First-principles data

- Sc-Hf-Cu compound ScHfCu2 [P4/mmm, no. 123]: r2SCAN volume 16.9 Å³/atom
- half-Heusler zirconium nickel tin [F-43m, no. 216]: LDA volume 18.1 Å³/atom; vs experiment: volume = 18.91 Å³/atom (diffraction)
- iron nickel arsenide (Fe4Ni8As5) [C2/m, no. 12]: PBE volume 12.4 Å³/atom
- Ge2SSeTe2 [C2/m]: SevenNet-0 (machine-learned potential) (remark: doubtful: it relaxed to a cell whose proportions differ from the given one's by over 8%) volume 26.8 Å³/atom
- Co-Ir compound CoIr [P4/mmm, no. 123]: PBE volume 12.6 Å³/atom
- Ge2BiSb3Te8 [C222]: PBE volume 32.8 Å³/atom
- ordered Ge0.5Si0.5O2 [Cmmm, no. 65], uniaxial strain ε = -1.6% along [100]: PBE+D3 volume 8.7 Å³/atom
- KLaZr2O6 [Pmm2]: LDA volume 13.7 Å³/atom
- Al2AsSb [P-4m2]: RPBE+D3 volume 26.4 Å³/atom
- strontium zirconium hafnium oxide (Sr2ZrHfO6) [P4mm, no. 99]: MACE-MPA-0 (machine-learned potential) volume 14.6 Å³/atom
- η-Sn4Au [Ccce, no. 68]: PET-OMAD-S (machine-learned potential) volume 24.8 Å³/atom; vs experiment: Sn4Au (Aea2): volume = 24.84 Å³/atom (diffraction)
- ordered CdS0.5Te0.5 [P3m1, no. 156], (0001) in-plane biaxial strain of +1.5%: MACE-MPA-0 (machine-learned potential) volume 32.0 Å³/atom
- Li-Lu compound Li2Lu [Fd-3m, no. 227]: WC volume 21.6 Å³/atom
- ordered GaAs0.75P0.25 [P-43m, no. 215]: SCAN volume 22.0 Å³/atom
- ordered W0.5Mo0.5O3 [P4/n, no. 85], uniaxial strain ε = -0.75% along [100]: PBE volume 14.1 Å³/atom
- Ru-Al compound RuAl2 [I4/mmm, no. 139], (001) in-plane biaxial strain of +0.5%: MACE-MPA-0 (machine-learned potential) volume 13.9 Å³/atom
- cubic perovskite RbZnF3 [Pm-3m]: rSCAN volume 13.7 Å³/atom; vs experiment: RbZnF3 (P63/mmc): volume = 14.50 Å³/atom (diffraction)
- Mg2ScGa3O8 [Cm], +1.5% biaxial strain in the (001) plane: PBE volume 11.5 Å³/atom
- antiperovskite AlSc3C [Pm-3m, no. 221]: LDA volume 17.3 Å³/atom
- Mn-Rh-In compound MnRhIn2 [Fm-3m, no. 225], 3 GPa: PBE volume 17.0 Å³/atom
- tin iron hydride (Sn2FeH6) [Fm-3m, no. 225]: MACE-MPA-0 (machine-learned potential) volume 10.6 Å³/atom
- Pd3PtNiSi5 [P4mm]: PBE volume 13.8 Å³/atom
- HgY2P2Br2 [R3m, no. 160]: LDA volume 27.5 Å³/atom
- Nb-Mo-Ru compound Nb2MoRu9 [P4/mmm, no. 123], 6 GPa: r2SCAN volume 14.1 Å³/atom
- WMo3S8 [P-6m2]: GFN1-xTB (tight binding) (remark: doubtful: it relaxed to a cell whose proportions differ from the given one's by over 8%) volume 17.6 Å³/atom
- barium copper sulfide (Ba2CuS3) [P-6, no. 174], 6 GPa: CHGNet 0.3.0 (machine-learned potential) volume 30.3 Å³/atom
- lithium iron(III) pyrophosphate [P2_1, no. 4], uniaxial strain ε = -2% along [001]: PBE (remark: not the ground state) volume 12.2 Å³/atom; vs experiment: unstrained LiFeP2O7 (P21): volume = 11.60 Å³/atom (diffraction)
- kochkarite (Bi4PbTe7): GFN1-xTB (tight binding) volume 30.3 Å³/atom
- Bh PtCo: MEAM (force field) volume 13.6 Å³/atom; vs experiment: PtCo (P4/mmm): volume = 13.34 Å³/atom (diffraction)
- neodymium holmium iron silicide (NdHoFeSi2) [C2/m, no. 12]: PBE volume 19.6 Å³/atom
- Nb-Co compound NbCo2 [Fd-3m, no. 227]: MACE-MPA-0 (machine-learned potential) volume 12.8 Å³/atom; vs experiment: volume = 12.95 Å³/atom (diffraction)
- SnZn2GeO6 [R3, no. 146], (0001) in-plane biaxial strain of +1%: r2SCAN volume 10.5 Å³/atom